Ti8Al [I4/mmm], (001) surface, 5.9 Å slab by DFT-PBEsol -> work function 3.9 eV
CsTe [Pbam] by DFT (r2SCAN) -> lattice constant a 6.206 Å, lattice constant b 11.72 Å, lattice constant c 5.053 Å [experiment: a = 11.629, b = 6.128, c = 4.96 Å (Rietveld refinement of powder diffraction data, on the paper's own axes)]
Sr10Bi4O3 [I4/mmm] by HSE12s -> density of states within about 0.4 eV of the Fermi level 0.377 states/eV per atom
FeCo5Ni2 [I4/mmm], (100) surface, 3.5 Å slab by r²SCAN+rVV10 (remark: doubtful) -> spin polarisation near the Fermi level -56.28 %
Mg2PbMnO6 [R3] by DFT-PBEsol -> shear modulus (Hill average) 79.37 GPa, Young's modulus (Hill average) 204.4 GPa, elastic constant C11 278.3 GPa, elastic constant C12 117.2 GPa, elastic constant C13 103.1 GPa, elastic constant C33 246.1 GPa
ZrSnSe4 [Imm2], isolated sheet, 2L by DFT (LDA) -> cleavage energy 0.2 J/m²
Hf3Pd5 [P4/mmm], (110) surface, 12.0 Å slab by DFT (r2SCAN) -> surface energy 1.6 J/m²
LaMo2Si2C [P4/mmm], N substituting for C, 12.5% N by hybrid DFT (HSE06) -> density of states within about 0.4 eV of the Fermi level 0.342 states/eV per atom